Simulation summary

tetragonal Fe$_2$Sr$_3$O$_5$Br$_2$ [I4/mmm], +0.75% uniaxial strain along [001] by LDA → DOS within ~0.4 eV of E$_F$ 0.357 states/eV per atom, near-E$_F$ spin polarization -25.78 %, maximum local spin moment 3.187 μB [experiment: unstrained Fe2Sr3O5Br2 (I4/mmm): ordered moment 4.08 μB (for Fe, 4 K, neutron powder diffraction)]
Ta5MoC6 [C2/m], at 20 GPa by r2SCAN → DOS within ~0.4 eV of E$_F$ 0.312 states/eV per atom
trigonal Mo$_2$SnWTe$_8$ [P3m1] by rev-vdW-DF2 → DOS within ~0.4 eV of E$_F$ 0.241 states/eV per atom
nichromite (nickel chromite), +3% biaxial strain in the (001) plane by r2SCAN → DOS within ~0.4 eV of E$_F$ 0.349 states/eV per atom, near-E$_F$ spin polarization 100 %, maximum local spin moment 2.848 μB, energy difference ΔE with respect to the unstrained lattice -3.357 meV atom⁻¹, average in-plane stress (σ$_{xx}$ + σ$_{yy}$)/2 (tensile > 0) 4.898 GPa [experiment: unstrained NiCr2O4 (Fddd): ordered moment 1.83 μB (for Ni, 2 K, neutron powder diffraction)]